Simulation summary

RhV$_{3}$Hf$_{2}$ (space group R$\bar{3}$m)
functional: r2SCAN
DOS near E$_{F}$ (about ±0.2 eV): 0.547 states/eV per atom
Voigt–Reuss–Hill shear modulus: 73.16 GPa
Hill-averaged Young's modulus: 193.8 GPa
single-crystal elastic constant C11: 263.6 GPa
single-crystal elastic constant C12: 126.4 GPa
single-crystal elastic constant C13: 146.4 GPa

SnSc$_{6}$GeS$_{4}$ (space group C2/m)
functional: AM05
calculated bandgap energy: 0.00 eV

LaNiCd (space group P-62m)
functional: PBEsol
enthalpy of formation: -0.33 eV atom⁻¹

Sr2CuF6 (space group Cmce)
functional: r²SCANh
net spin moment: 0.11 Bohr magnetons per atom

PdCo (space group Pm$\bar{3}$m)
functional: AM05
remark: doubtful: it includes the strain energy of another functional's geometry
enthalpy of formation: 0.21 eV atom⁻¹

Sn$_{3}$NiRh$_{2}$La$_{3}$ (space group P$\bar{6}$2m)
functional: PBEsol
remark: without LO-TO splitting
highest phonon wavenumber at q = 0 (without LO–TO splitting): 193 cm⁻¹

GaMo$_{3}$Nb$_{3}$Ge (space group R3)
functional: PET-OMAD-S (machine-learned potential)
remark: without LO-TO splitting
highest phonon wavenumber at q = 0 (without LO–TO splitting): 243 cm⁻¹

SrTe3 (space group P-421m), at 2 GPa
functional: r²SCANh
calculated bandgap energy: 1.18 eV

RhMo (space group P4/mmm), (001) in-plane biaxial strain of -2.4%
functional: PBEsol
mean atomic volume: 13.9 Å^3/atom

NiRu$_{7}$ (space group Pmmm)
functional: MACE-MPA-0 (machine-learned potential)
Voigt–Reuss–Hill shear modulus: 176.8 GPa
Hill-averaged Young's modulus: 441.4 GPa
VRH Poisson's ratio: 0.248
v$_{L}$ (polycrystal): 6.733 km s⁻¹
transverse wave speed c$_{T}$ in a polycrystalline solid: 3.898 km s⁻¹
Debye temperature Θ$_{D}$ from the average sound velocity: 538.8 K

MnNiS2 (space group R-3m)
functional: PBEsol+DMFT
maximum PM-phase persistent d-shell moment: 1.929 Bohr magnetons
maximum short-time (τ = 0) d-shell moment: 2.473 Bohr magnetons

Ni$_{2}$TiHfSi$_{2}$ (space group Amm2), (001) in-plane biaxial strain of +1.5%
functional: r2SCAN
mean atomic volume: 14.6 Å^3/atom

CoFeF$_{6}$ (space group R$\bar{3}$)
functional: CHGNet 0.3.0 (machine-learned potential)
mean atomic volume: 13.1 Å^3/atom

MgIn$_{2}$Se$_{4}$ (magnesium indium selenide) (space group P$\bar{4}$2m)
functional: TPSSh
calculated bandgap energy: 1.88 eV

ZrHf$_{2}$SeTe$_{5}$ (space group P3m1)
functional: LDA
remark: doubtful: it includes the strain energy of another functional's geometry
enthalpy of formation: -0.92 eV atom⁻¹

CdSn2ZnO4 (space group Imm2)
functional: SevenNet-l3i5+D3(BJ) (machine-learned potential)
remark: without LO-TO splitting
highest phonon wavenumber at q = 0 (without LO–TO splitting): 520 cm⁻¹

B$_{5}$AlN$_{4}$As$_{2}$ (space group R3)
functional: MACE-MPA-0 (machine-learned potential)
enthalpy of formation: -0.38 eV atom⁻¹

ZnPdRuMg$_{2}$ (space group Imm2)
functional: PBEsol
DOS near E$_{F}$ (about ±0.2 eV): 0.366 states/eV per atom

NbTaCaBaO$_{6}$ (space group F$\bar{4}$3m)
functional: SCAN+rVV10
calculated bandgap energy: 0.00 eV

SnSb$_{2}$Te$_{4}$ (space group R$\bar{3}$m)
functional: HSEsol
calculated bandgap energy: 0.46 eV

C$_{5}$H$_{4}$N$_{2}$O$_{2}$ (space group P2$_{1}$/m), uniaxial [010] strain of -1%
functional: rVV10
mean atomic volume: 9.5 Å^3/atom
experimental value: unstrained C5H4N2O2 (P21/m): volume = 10.17 Å³/atom (293 K, diffraction)

Al$_{3}$Ga$_{4}$N$_{3}$As$_{4}$ (space group Imm2), (010) in-plane biaxial strain of +1%
functional: r2SCAN
lattice constant a: 3.705 Å
unit cell dimension b: 3.654 Å
lattice parameter c: 35.58 Å
ρ: 4.838 g cm⁻³
average nearest-neighbor distance ⟨d$_{NN}$⟩: 2.196 Å
shortest bond length from Ga to its first coordination sphere: 2.042 Å

ZrSi4C5 (space group P3m1)
functional: r2SCAN
ρ: 3.819 g cm⁻³
average nearest-neighbor distance ⟨d$_{NN}$⟩: 1.919 Å
lattice constant a: 3.159 Å
lattice parameter c: 13.27 Å
Zr-site bond length averaged over the 4 nearest neighbours: 2.128 Å

K$_{2}$SnF$_{6}$ (potassium hexafluorostannate) (space group Fm$\bar{3}$m)
functional: r2SCAN
enthalpy of formation: -2.94 eV atom⁻¹